| crystal | space group | measured | functional | volume [Å³/atom] |
|---|---|---|---|---|
| TaFeTe3 | P2_1/m, monoclinic | TaFeTe3 (P21): volume 25.28 Å³/atom (diffraction) | r2SCAN+rVV10 | 26.8 |
| MoSn7Zn8Cu16S32 | Cm, monoclinic | - | r2SCANh | 19.7 |
| NiPbSr3O6 | R-3c, rhombohedral | - | r²SCAN | 14.0 |
| InAsTe3 | P21/m | - | r²SCAN | 31.2 |
| MnW7P16O56 | P-1, triclinic | - | r2SCAN+U | 13.2 |
| SrMgP2O7 (strontium magnesium pyrophosphate) | P2_1/c, monoclinic | volume 12.72 Å³/atom (293 K, diffraction) | r²SCAN | 12.8 |
| GaCd7Cu16O32 | I-4, tetragonal | - | r2SCAN+U | 10.5 |
| ZnPdCa | Pnma, orthorhombic | - | r²SCAN | 19.9 |
| Zn3HgSe4 | P-43m, cubic | - | r2SCAN+rVV10 | 23.9 |
| MnCo5 | Cmmm | - | r²SCAN | 11.3 |
| anti-Ruddlesden-Popper Bi2Ba4O | - | - | HSE | 37.4 |
| TaAlSrBaO6 | F-43m, cubic | - | r²SCAN | 12.2 |
| In3AsTe2 | Immm | - | r²SCAN | 27.6 |
| ZrKS2 | R-3m, rhombohedral | - | r2SCAN+rVV10 | 22.2 |
| SbAsS3 | Pnma, orthorhombic | - | r2SCAN+rVV10 | 23.7 |
| CrScTeO6 | P-31c, trigonal | - | HSE | 11.1 |
| Pt8PdPr3 | R3m, rhombohedral | - | r²SCAN | 19.0 |
| Zr2ScN3 | P-3m1, trigonal | - | r2SCAN+rVV10 | 11.8 |
| Ta5HfC5 | Cm, monoclinic | - | r²SCAN | 12.2 |
| Al2Te2S | Pmmn, orthorhombic | - | optB86b-vdW | 28.9 |
| Tl5CeS4 | C2/m | - | r²SCAN | 30.6 |
| K3YF6 (potassium hexafluoroyttrate) | P2_1/c, monoclinic | - | HSEsol | 18.2 |
| Al8Ir4Hf3 | Fm-3m, cubic | - | r²SCAN | 15.6 |
| PdEr3Ge3 | C2/m, monoclinic | - | r²SCAN | 20.7 |